Computed values

We ran r2SCAN+rVV10 on ordered HgSe0.5Te0.5 (space group R3m) (remark: without LO-TO splitting) and found that its highest zone-center phonon is 128 cm⁻¹.
We ran r²SCAN on GeSi5 (space group I-4m2) (under an applied pressure of 2 GPa) (remark: without LO-TO splitting) and found that its highest zone-center phonon is 516 cm⁻¹.
We ran GGA-PBEsol on Cu5Ge (space group Cmmm) (lattice parameters set to Cu5Si values) (remark: without LO-TO splitting) and found that its highest zone-center phonon is 259 cm⁻¹.
We ran HSE06+D3(BJ) on SnPt2S4Se2 (space group P3m1) (-1.5% axial strain in the [1-100] direction) (remark: without LO-TO splitting) and found that its highest zone-center phonon is 360 cm⁻¹.
When MgMnSn (space group P4/nmm) is calculated with HSE (remark: without LO-TO splitting), the highest zone-center phonon is 222 cm⁻¹.
When Au2HgGeTe4 (space group I-42m) (+1% axial strain in the [100] direction) is calculated with r²SCAN (remark: without LO-TO splitting), the highest zone-center phonon is 205 cm⁻¹.
When BaNi2Cd (space group R-3m) is calculated with GGA-PBEsol (remark: without LO-TO splitting), the highest zone-center phonon is 231 cm⁻¹.
We ran r2SCAN+D3(BJ) on tin disulfide (space group R-3m) (+0.8% isotropic strain within the (0001) plane) (remark: without LO-TO splitting) and found that its highest zone-center phonon is 356 cm⁻¹. Experimentally, unstrained SnS2 (P-3m1) has a highest zone-centre phonon of 339 cm⁻¹ (single crystal, room-temperature far-infrared reflectivity).
We ran r²SCAN on Cd3SnS2Te2 (space group P3m1) (at 6 GPa) (remark: without LO-TO splitting) and found that its highest zone-center phonon is 296 cm⁻¹.
We ran GGA-PBEsol on RbCsPb2As2 (space group C2/m) (remark: doubtful: it relaxed to a cell whose proportions differ from the given one's by over 8%; without LO-TO splitting) and found that its highest zone-center phonon is 174 cm⁻¹.
When GeSiCSn (space group Cc) is calculated with DFT-LDA (remark: without LO-TO splitting), the highest zone-center phonon is 750 cm⁻¹.
We ran SevenNet-l3i5 (machine-learned potential) on Al6GaN3As4 (space group R3m) (remark: without LO-TO splitting) and found that its highest zone-center phonon is 618 cm⁻¹.
We ran GGA-PBEsol on CaAsN (space group P2_1/m) (remark: without LO-TO splitting) and found that its highest zone-center phonon is 742 cm⁻¹.
When K2PbSnSb2 (space group P3m1) (lattice parameters set to K2PbSnAs2 values) is calculated with DFT-LDA (remark: without LO-TO splitting), the highest zone-center phonon is 203 cm⁻¹.
We ran r²SCAN on Hf5Si (space group R32) (remark: without LO-TO splitting) and found that its highest zone-center phonon is 322 cm⁻¹.
When Hf2SnGeO8 (space group Cmmm) is calculated with PET-OMAD-S (machine-learned potential) (remark: without LO-TO splitting), the highest zone-center phonon is 770 cm⁻¹.
When ordered AlP0.75As0.25 (space group P-4m2) (+2% isotropic strain within the (001) plane) is calculated with GFN1-xTB (tight binding) (remark: without LO-TO splitting), the highest zone-center phonon is 404 cm⁻¹.
We ran GGA-PBEsol on Ra2LaBiO6 (space group R-3) (remark: without LO-TO splitting) and found that its highest zone-center phonon is 634 cm⁻¹.
When Sc2HfInC (space group P4/mmm) (+1.5% [110] uniaxial strain, lateral dimensions fixed) is calculated with GGA-PBEsol (remark: without LO-TO splitting), the highest zone-center phonon is 552 cm⁻¹.
When Y3Ag2Ga (space group P4/mmm) is calculated with GGA-PBEsol (remark: without LO-TO splitting), the highest zone-center phonon is 156 cm⁻¹.
When NiAuAl2 (space group R3m) is calculated with EAM (force field) (remark: doubtful: it relaxed to a cell whose proportions differ from the given one's by over 8%; without LO-TO splitting), the highest zone-center phonon is 271 cm⁻¹.
We ran GGA-PBEsol on barium germanate (space group R-3) (-0.5% isotropic strain within the (11-20) plane) (remark: without LO-TO splitting) and found that its highest zone-center phonon is 670 cm⁻¹.
We ran GGA-PBEsol on GaAl2Sb3 (space group P3m1) (at 4 GPa) (remark: without LO-TO splitting) and found that its highest zone-center phonon is 347 cm⁻¹.
When ordered Ta0.5Nb1.5Ni (space group Amm2) (-2.4% isotropic strain within the (100) plane) is calculated with r²SCAN (remark: without LO-TO splitting), the highest zone-center phonon is 267 cm⁻¹.
When CuSbTe (space group Pnma) is calculated with PET-OMAD-S (machine-learned potential) (remark: without LO-TO splitting), the highest zone-center phonon is 200 cm⁻¹.
We ran GGA-PBEsol on ordered HgSe0.6Te0.4 (space group R3m) (lattice parameters set to Cd5Se3Te2 values) (remark: without LO-TO splitting) and found that its highest zone-center phonon is 174 cm⁻¹.
We ran PET-OMat-S (machine-learned potential) on double perovskite strontium aluminum tantalate (space group Fm-3m) (-2.4% axial strain in the [001] direction) (remark: without LO-TO splitting) and found that its highest zone-center phonon is 854 cm⁻¹.
We ran PET-MAD-S 1.6 (machine-learned potential) on RhCu5 (space group Cmmm) (+5.4% shear strain between [100] and [001]) (remark: without LO-TO splitting) and found that its highest zone-center phonon is 266 cm⁻¹.
We ran GGA-PBEsol on InBP2 (space group Pmc2_1) (remark: without LO-TO splitting) and found that its highest zone-center phonon is 695 cm⁻¹.
When La2Ni3Ge (space group P-6m2) (-0.5% isotropic strain within the (0001) plane) is calculated with HSE (remark: without LO-TO splitting), the highest zone-center phonon is 234 cm⁻¹.
When ScTiIr2 (space group Cmmm) is calculated with MACE-MPA-0 (machine-learned potential) (remark: doubtful: it relaxed to a cell whose proportions differ from the given one's by over 8%; without LO-TO splitting), the highest zone-center phonon is 266 cm⁻¹.
We ran HSE12s on Ti4AlC2S (space group P-6m2) (remark: without LO-TO splitting) and found that its highest zone-center phonon is 661 cm⁻¹.